First-principles data

We ran DFT-PBEsol on La6LuScO2 (No. 225) (remark: without LO-TO splitting) and found that its highest Γ-point phonon frequency is 338 cm-1.
We ran PET-OMAD-S (machine-learned potential) on Li4BaP2 (No. 166) (remark: without LO-TO splitting) and found that its highest Γ-point phonon frequency is 427 cm-1.
When Be2SSe (No. 122) (at 8 GPa) is calculated with DFT-PBEsol (remark: without LO-TO splitting), the highest Γ-point phonon frequency is 688 cm-1.
When TiCoCuSn (No. 216) is calculated with optB88-vdW (remark: without LO-TO splitting), the highest Γ-point phonon frequency is 214 cm-1.
We ran DFT-HSE06 on K3MgCdBiO6 (No. 5) (remark: without LO-TO splitting) and found that its highest Γ-point phonon frequency is 549 cm-1.
When InGa2AlAs4 (I-42m) is calculated with PET-OMAD-S (machine-learned potential) (remark: without LO-TO splitting), the highest Γ-point phonon frequency is 354 cm-1.
When PtCu2Al (No. 119) is calculated with MACE-MPA-0 (machine-learned potential) (remark: without LO-TO splitting), the highest Γ-point phonon frequency is 261 cm-1.
We ran DFT-r2SCAN on TiSi3C4 (R3m) (at 8 GPa) (remark: without LO-TO splitting) and found that its highest Γ-point phonon frequency is 911 cm-1.
When CuAl (No. 221) (+1.6% biaxial strain in the (001) plane) is calculated with BEEF-vdW (remark: without LO-TO splitting), the highest Γ-point phonon frequency is 250 cm-1.
When BaAgSeF (P4/nmm) is calculated with DFT-PBEsol (remark: without LO-TO splitting), the highest Γ-point phonon frequency is 263 cm-1.
When MoP (P-6m2) (+1.5% shear strain between [11-20] and [1-100]) is calculated with DFT-r2SCAN (remark: without LO-TO splitting), the highest Γ-point phonon frequency is 410 cm-1. Experimentally, unstrained MoP (P-6m2) has a highest zone-centre phonon of 409 cm⁻¹ (single crystal, Raman at room temperature).
We ran vdW-DF-cx on oxygen (O) (No. 63) (at 3 GPa) (remark: without LO-TO splitting) and found that its highest Γ-point phonon frequency is 1535 cm-1.